DFT results

| Crystal | Symmetry | Case | Method | Remark | Result | measured |
|---|---|---|---|---|---|---|
| SnRb₂Br₄Cl₂ | I4/mmm, #139 | - | r²SCAN | - | computed minimum direct energy gap 1.911 eV | - |
| TiSeS | P3̄m1, #164 | -0.8% axial strain in the [112̄0] direction | GFN1-xTB (tight binding) | doubtful: it relaxed to a cell whose proportions differ from the given one's by over 8% | computed electronic band gap 0.00 eV | - |
| ordered Al₀.₈₇₅Ga₀.₁₂₅N | P3m1, #156 | - | GGA-PBEsol | - | m_e* 0.31 m_0 | - |
| ordered SnZr₀.₅Ti₀.₅O₃ | P4mm, #99 | - | GW (G0W0 from PBE) | - | computed minimum direct energy gap 2.984 eV | - |
| AuBiSeTe | P3m1 | at 2 GPa | GGA-PBE | - | density of states within about 0.2 eV of the Fermi energy 0.228 states/eV per atom; ⟨v_F⟩ 3.281 10⁵ m/s | - |
| aluminum orthotantalate | I4̄m2, #119 | - | LDA | - | computed electronic band gap 2.23 eV | - |
| In₃AsSb₂ | Imm2, #44 | (001) plane strained biaxially by +2.25% | GGA-PBEsol | - | lowest zone-centre optic mode frequency (negative when imaginary) 41.17 cm⁻¹ | - |
| copper(I) gallium oxide | R3m, #160 | - | GGA-PBE | - | ΔE_f -1.06 eV per atom | - |
| ordered SnPtS₃.₅Se₀.₅ | P3m1, #156 | -2.25% (0001) biaxial strain, out-of-plane dimension fixed | HSE06@PBE | doubtful: the step to a band edge, which was taken from another method's bands, may not hold here | computed minimum direct energy gap 1.995 eV | - |
| Pb₂ZrBa₃O₉ | P4/mmm, #123 | - | GGA-PBEsol | - | mass density 7.681 g/cm3; average distance from each atom to its closest neighbor 2.285 Å; unit cell dimension a 4.249 Å; c lattice constant 12.71 Å; ⟨d_NN⟩ (Pb site, 6-fold coordination) 2.134 Å | - |
| Rh₃V | Pm3̄m, #221 | uniaxially strained by +2.4% along [001], zero transverse strain | LDA | - | density of states within about 0.2 eV of the Fermi energy 0.617 states/eV per atom; ⟨v_F⟩ 4.765 10⁵ m/s; ΔE vs. the undeformed cell 10.73 meV per atom; stress along the uniaxial loading direction (positive for tension) 10.98 GPa | - |
| Zr₂HfSiO₈ | Amm2, #38 | - | LDA | - | m_e* 0.80 m_0 | - |
| ordered Ge₀.₂₅Si₀.₇₅ | P2/m, #10 | (100) plane strained biaxially by -1.6% | SevenNet-0 (machine-learned potential) | - | ΔE vs. the undeformed cell 5.444 meV per atom; average in-plane stress (tensile positive) -2.628 GPa | - |
| NiIrTa | Pnma, #62 | - | LDA | - | density of states within about 0.4 eV of the Fermi energy 0.775 states/eV per atom | - |
| LuYF₆ | P2/m, #10 | - | PET-MAD-S 1.6 (machine-learned potential) | - | lowest zone-centre optic mode frequency (negative when imaginary) -48.17 cm⁻¹ | - |
| InPS₄ | I4̄, #82 | - | GGA-PBEsol | - | computed minimum direct energy gap 2.402 eV | band gap = 3.44 eV |
| Cd2Bi | P6/mmm | - | r²SCAN | doubtful | density of states within about 0.2 eV of the Fermi energy 0.438 states/eV per atom; ⟨v_F⟩ 9.895 10⁵ m/s | - |
| Al₈Cu₂PtRu | C2, #5 | (001) plane strained biaxially by +1% | GGA-PBE | - | density of states within about 0.4 eV of the Fermi energy 0.454 states/eV per atom; ΔE vs. the undeformed cell 1.161 meV per atom; average in-plane stress (tensile positive) 1.171 GPa | - |
| elemental manganese | Fmmm, #69 | - | r²SCAN | - | computed electronic band gap 0.00 eV | Mn (β, P4132): band gap = 0 eV (metallic, no gap) |
| titanium monoaluminide | Cmmm, #65 | - | GGA-PBEsol | doubtful: it relaxed to a cell whose proportions differ from the given one's by over 8%; without LO-TO splitting | highest phonon wavenumber at q = 0 (without LO–TO splitting) 309 cm⁻¹ | - |
| Bi₃SbPO₄Cl | Cm, #8 | (001) plane strained biaxially by +2.4% | GGA-PBE | - | ΔE vs. the undeformed cell 5.648 meV per atom; average in-plane stress (tensile positive) 2.061 GPa | - |
| omega-phase titanium | - | - | GGA-PBEsol | - | density of states within about 0.2 eV of the Fermi energy 0.968 states/eV per atom; ⟨v_F⟩ 2.355 10⁵ m/s | - |
| In5GaS6 | - | sheet, on the lattice of In5GaSe6 | GGA-PBEsol | doubtful | conduction band minimum below the vacuum level 4.91 eV | - |
| Ga₅InAs₆ | R3, #146 | using the InGa₅P₆ cell parameters | GGA-PBEsol | - | average distance from each atom to its closest neighbor 2.369 Å; ⟨d_NN⟩ (As site, 4-fold coordination) 2.388 Å | - |
| Pt4S3Se5 | P3m1 | -2.4% biaxial strain in the (0001) plane | LDA | - | density of states within about 0.4 eV of the Fermi energy 0.222 states/eV per atom | - |
| HfSSe | - | sheet, +0.8% biaxial strain in its plane | GGA-PBEsol | - | ΔE vs. the undeformed cell 1.311 meV per atom; mean in-plane stress (σ_xx + σ_yy)/2 (negative in compression) 0.716 N/m | - |
| PbSiCSn | Cm | at 0.5 GPa | r²SCAN | - | density of states within about 0.4 eV of the Fermi energy 0.303 states/eV per atom | - |
| GeVCSn | P4̄m2, #115 | - | GGA-PBE | - | net spin moment 0.25 μB/atom | - |
| Ca₂SbTaO₆ | I4/m, #87 | - | GGA-PBE | - | ΔE_f -2.46 eV per atom | - |
| PdNi2 | Immm | no spin | r²SCAN | doubtful: it includes the strain energy of another functional's geometry | E − E(FM start) 158.7 meV per Ni atom | - |
| In₃PSb₂ | Fmm2, #42 | - | MACE-MPA-0 (machine-learned potential) | doubtful: the cell's symmetry or starting geometry may have kept it from a lower structure | relative energy vs. I4/mmm ordering 0.001 meV per atom | - |
| Fe₃Mn | Pm3̄m, #221 | - | GGA-PBEsol | doubtful | second-order elastic constant C44 250.8 GPa; VRH Poisson's ratio 0.272; polycrystalline longitudinal sound velocity 7.681 km/s; S-wave velocity of the polycrystalline material 4.301 km/s; θ_D from the mean sound velocity 662.3 K | - |